Computed values

HSE06 predicts that a sheet of Ta2W2MoS10 (remark: doubtful: this k-mesh is coarse for a metal) has a vacuum work function of 6.01 eV.
PBE gives GeSi₂N₄ [Cc] (-3% biaxial strain in the (001) plane) a theoretical smallest direct gap of 3.524 eV.
MACE-MPA-0 (machine-learned potential) gives Mn3SnN [P-4m2] a formation energy from the elements of -0.22 eV atom⁻¹.
PBE predicts that Cd3HgSe2Te2 [P3m1] has a formation energy from the elements of -0.46 eV atom⁻¹.
PBEsol gives La4P2O3 [P-6m2] an a-axis lattice constant of 7.499 Å, a lattice parameter c of 3.929 Å, a density of 5.775 g/cc and an average distance from each atom to its closest neighbor of 2.542 Å.
r2SCAN+rVV10 gives TiC [P63/mmc] a D(E) averaged from about 0.2 eV below to about 0.2 eV above EF of 0.106 states/eV per atom.
MS2 predicts that a sheet of HfZrO3Te (-1% uniaxial strain along a shortest lattice vector) (remark: doubtful) has an ionization energy of 5.26 eV.
HSE03 gives ordered Mg₀.₅Zn₀.₅Te [P3m1] (+1.6% biaxial strain in the (0001) plane) a theoretical Eg of 1.92 eV.
PET-OMat-S (machine-learned potential) gives Cd₂Be₃S₄Te [R3m] an elastic stiffness c44 of 24.91 GPa, a Hill-averaged Poisson ratio of 0.314, an aggregate compressional wave velocity VP of 4.707 km s⁻¹, a transverse wave speed cT in a polycrystalline solid of 2.450 km s⁻¹ and an elastic Debye temperature θD of 300.4 K.
r2SCAN predicts that bismuth chromite [R32] (-3% uniaxial strain along [0001]) has a volume per atom of 12.7 A^3/atom. As measured, unstrained BiCrO3 (C2/c) has a volume of 11.77 Å³/atom (50 K, diffraction).
PBEsol predicts that Ni₈CN [P4/mmm] has a volume per atom of 10.0 A^3/atom.
PBE predicts that HfZrSnO₆ [P3m1] (at 5 GPa) has an orientationally averaged effective hole mass (harmonic average) of 0.985 mₑ.